Simulation summary

Q: What does revPBE give for arsenic at the silicon position (site 3 of 5) in W₄GeSi₇ (space group Amm2) (1 out of 14)?
A: The DOS within ~0.4 eV of EF is 0.186 states/eV per atom.

Q: What does DFT-PBEsol give for Ga₅P₂As₃ (space group R3m)?
A: The atomic volume is 22 Å^3/atom.

Q: What does r²SCAN+rVV10 give for the (010) facet of zirconium diphosphide (space group Pnma) (3.5 Å thick)?
A: The workfunction is 4.6 eV.

Q: What does DFT-PBE give for a neutral Ti vacancy in TiMo3N4 (space group P-6m2) (under +1.5% of biaxial strain in the (0001) plane, 32-atom cell)?
A: The DOS within ~0.4 eV of EF is 0.426 states/eV per atom.

Q: What does WC give for the (110) facet of CsCl-type nickel monoaluminide (12.3 Å thick)?
A: The DOS within ~0.2 eV of EF is 0.492 states/eV per atom.

Task: estimate the DFT-PBE result for the (112̄0) facet of iron monoantimonide (space group P6₃/mmc) (4.0 Å thick) (remark: doubtful).
Answer: total magnetic moment per atom 1.0 μ_B/atom

Task: estimate the DFT-PBEsol result for a neutral Sn vacancy in BaSn3 (space group P63/mmc) (24-atom cell).
Answer: DOS within ~0.4 eV of EF 0.439 states/eV per atom

Q: What does MS2 give for Pt₅S₇Se₃ (space group P3m1)?
A: The DOS within ~0.4 eV of EF is 0.108 states/eV per atom.

Q: What does LDA (VWN) give for a sheet of ZrTiTe4 (space group P2/m) (3 layers) (remark: doubtful: the k-mesh, or the interpolation on it, may be too coarse)?
A: The DOS within ~0.2 eV of EF is 0.370 states/eV per atom.

Task: estimate the DFT-PBE result for lithium iron nitride (LiFeN) (space group P6₃mc).
Answer: calculated minimum direct band gap 0.628 eV

Task: estimate the MACE-MPA-0 (machine-learned potential) result for intermetallic IrPd (space group P4/mmm).
Answer: ΔH_mix from the Fm3̄m end members Pd and Ir 195.7 meV/atom

Task: estimate the DFT-PBE result for a slab model of the (112̄0) surface of strontium disilicide (thickness of about 10 Å, with substitution of the outermost Sr by La).
Answer: DOS within ~0.2 eV of EF 0.420 states/eV per atom

Q: What does DFT-PBEsol give for cubic potassium manganese fluoride?
A: The lattice parameter a is 4.165 angstrom.
Measurements on it find a = 4.189 Å (298 K, diffraction).

Task: estimate the DFT (LDA) result for neutral antisite tin on the silicon sublattice (site 1 of 2) in SnSi₆Ge₇ (space group R3) (28-atom supercell).
Answer: calculated maximum gap around the Fermi energy 0.510 eV and calculated E_gap (HOMO-LUMO) 0.510 eV

Task: estimate the DFT-r2SCAN result for intermetallic Nb₃Co₄Al₅ (space group Pm).
Answer: atomic volume 14 Å^3/atom

Task: estimate the PW91 result for Ge substituting for Ga (next to 8 Ga, 3 W and 1 Zr) in ZrWGa6 (space group C2/m) (16.7% Ge).
Answer: DOS within ~0.4 eV of EF 0.444 states/eV per atom